{"compound": "hexagonal CrRh2", "space_group": "P6_3/mmc, No. 194", "system": "+1% equibiaxial strain in (11-20)", "method": "DFT-r2SCAN", "mean atomic volume [Å3/atom]": 13.2}
{"compound": "trigonal CsCaSbBr6", "space_group": "P312, No. 149", "method": "DFT-r2SCAN", "ΔE_f [eV atom⁻¹]": -1.67}
{"compound": "cubic ordered Cs0.75Na0.25Au", "space_group": "Pm-3m, No. 221", "method": "DFT-PBEsol", "bulk elastic modulus [GPa]": 11}
{"compound": "HfTiGe2O8", "space_group": "Cm", "method": "HSE06+BSE", "binding energy E_bind of the lowest momentum-direct exciton [eV]": 1.005, "energy of the first bright exciton [eV]": 3.865, "RI at 589 nm (incl. excitons)": 2.111}
{"compound": "ZnSe (zinc monoselenide)", "system": "[110] axis strained uniaxially by +2.25%", "experimental value": "unstrained ZnSe (zinc blende, F-43m): highest zone-centre phonon = 205 cm⁻¹ (powder, 300 K, Raman scattering)", "method": "DFT-PBEsol", "remark": "without LO-TO splitting", "highest phonon wavenumber at q = 0 (without LO–TO splitting) [1/cm]": 208}
{"compound": "rock-salt MgSe", "space_group": "Fm-3m", "method": "DFT-PBEsol", "mean κ_lat (T = 300 K) [W/m-K]": 12.34, "κ_l,avg (300 K, no isotope scattering) [W/m-K]": 12.71}
{"compound": "Fe2Co3Ge", "space_group": "P-3m1", "system": "-1% uniaxial strain along [0001]", "method": "WC", "magnetic moment [Bohr magnetons per atom]": 1.65}
{"compound": "tetragonal CaCu2SiP", "space_group": "I4mm, No. 107", "method": "PET-OMat-S (machine-learned potential)", "remark": "without LO-TO splitting", "highest phonon wavenumber at q = 0 (without LO–TO splitting) [1/cm]": 419}